Computed values

Q: What does rev-vdW-DF2 give for GeSc2Sb2Te7 in No. 156?
A: The orientationally averaged effective hole mass (harmonic average) is 0.292 m_e.

Q: What does PBE give for ordered Hf0.25Zr0.5Ti0.25O2 in No. 6 (+3% biaxial (001) strain at constant perpendicular cell length)?
A: The orientationally averaged effective hole mass (harmonic average) is 2.994 m_e, the E(ε) − E(0) is 27.09 meV atom⁻¹ and the direction-averaged in-plane stress σip (positive for tension) is 6.649 GPa.

Q: What does PBE give for Al3GaIn2N6 in No. 157 (ε_[0001] = +1.2%, uniaxial)?
A: The orientationally averaged effective hole mass (harmonic average) is 0.445 m_e, the E(ε) − E(0) is 1.551 meV atom⁻¹ and the σ_uniaxial (tensile > 0) is 3.415 GPa.

Q: What does optB88-vdW give for karrooite (magnesium dititanate)?
A: The orientationally averaged effective hole mass (harmonic average) is 1.073 m_e.

Q: What does PBEsol give for SnGe2SeTe2 in P3m1?
A: The orientationally averaged effective hole mass (harmonic average) is 0.106 m_e.

Task: estimate the PBE+D3(BJ) result for In2NCl in R3m.
Answer: orientationally averaged effective hole mass (harmonic average) 0.485 m_e

Q: What does LDA give for β-InSe in P63/mmc (-4.5% biaxial strain in the (0001) plane)?
A: The orientationally averaged effective hole mass (harmonic average) is 0.383 m_e, the E(ε) − E(0) is 33.39 meV atom⁻¹ and the direction-averaged in-plane stress σip (positive for tension) is -4.548 GPa.
When unstrained InSe (hexagonal) is measured, the hole mass is 0.5 m_e (in the basal plane).

Task: estimate the RPBE result for cotunnite-type strontium hydride in No. 62 (-3.6% biaxial (001) strain at constant perpendicular cell length).
Answer: orientationally averaged effective hole mass (harmonic average) 2.405 m_e

Task: estimate the revPBE result for Li4YTaO6 in C2 (+2.4% uniaxial strain along [100]).
Answer: orientationally averaged effective hole mass (harmonic average) 1.703 m_e

Task: estimate the PBE+D3(BJ) result for ordered W0.25Mo0.75S1.5Se0.5 in No. 6.
Answer: orientationally averaged effective hole mass (harmonic average) 0.751 m_e

Task: estimate the LDA result for ordered Si0.5Ge0.5 in No. 156 (strained +1.5% in shear between [1-100] and [0001]) (remark: doubtful: the gap is so narrow that the bands may be inverted).
Answer: orientationally averaged effective hole mass (harmonic average) 0.141 m_e

Q: What does r2SCAN give for Ba2ZnMoO6 in Fm-3m (remark: doubtful)?
A: The orientationally averaged effective hole mass (harmonic average) is 0.836 m_e.

Task: estimate the PBEsol result for GaAlAs2 in P3m1 (+0.75% biaxial strain in the (0001) plane).
Answer: orientationally averaged effective hole mass (harmonic average) 0.159 m_e, E(ε) − E(0) 1.262 meV atom⁻¹ and direction-averaged in-plane stress σip (positive for tension) 1.182 GPa

Q: What does PBE give for SnKCsCl6 in No. 216 (ε_[001] = -1.6%, uniaxial) (remark: doubtful)?
A: The orientationally averaged effective hole mass (harmonic average) is 1.872 m_e.

Q: What does PBE give for rutile TiO2 in P42/mnm?
A: The orientationally averaged effective hole mass (harmonic average) is 2.899 m_e.
As measured, TiO2 (anatase, I41/amd) has a hole mass of 0.8 m_e.

Task: estimate the r2SCAN result for NbRbS3 in No. 38 (remark: doubtful: the gap is so narrow that the bands may be inverted).
Answer: orientationally averaged effective hole mass (harmonic average) 0.608 m_e

Q: What does PBEsol give for wurtzite zinc sulphide?
A: The orientationally averaged effective hole mass (harmonic average) is 0.427 m_e.
Experimentally, ZnS (P63mc) has a hole mass of 0.49 m_e (in the basal plane, top).

Q: What does PW91+U give for AlCuSiSe4 in No. 82?
A: The orientationally averaged effective hole mass (harmonic average) is 0.434 m_e.

Q: What does PBEsol give for BaHfS3 (barium hafnium sulfide) in No. 99?
A: The orientationally averaged effective hole mass (harmonic average) is 0.557 m_e.

Q: What does PBEsol give for cubic BTO (-4.5% biaxial (001) strain at constant perpendicular cell length) (remark: doubtful)?
A: The orientationally averaged effective hole mass (harmonic average) is 1.089 m_e.

Task: estimate the PBEsol result for orthorhombic perovskite sodium zinc fluoride (-1.5% isotropic strain within the (001) plane) (remark: doubtful).
Answer: orientationally averaged effective hole mass (harmonic average) 1.605 m_e

Q: What does r2SCAN give for CuGaW2O8 in C2/c (+1% biaxial strain in the (100) plane)?
A: The orientationally averaged effective hole mass (harmonic average) is 2.621 m_e, the E(ε) − E(0) is 1.711 meV atom⁻¹ and the direction-averaged in-plane stress σip (positive for tension) is 2.760 GPa.

Task: estimate the r2SCAN result for SnSi2C3 in No. 8 (+1.5% isotropic strain within the (001) plane).
Answer: orientationally averaged effective hole mass (harmonic average) 0.429 m_e

Q: What does rev-vdW-DF2 give for GeSi5N8 in Pm?
A: The orientationally averaged effective hole mass (harmonic average) is 1.048 m_e.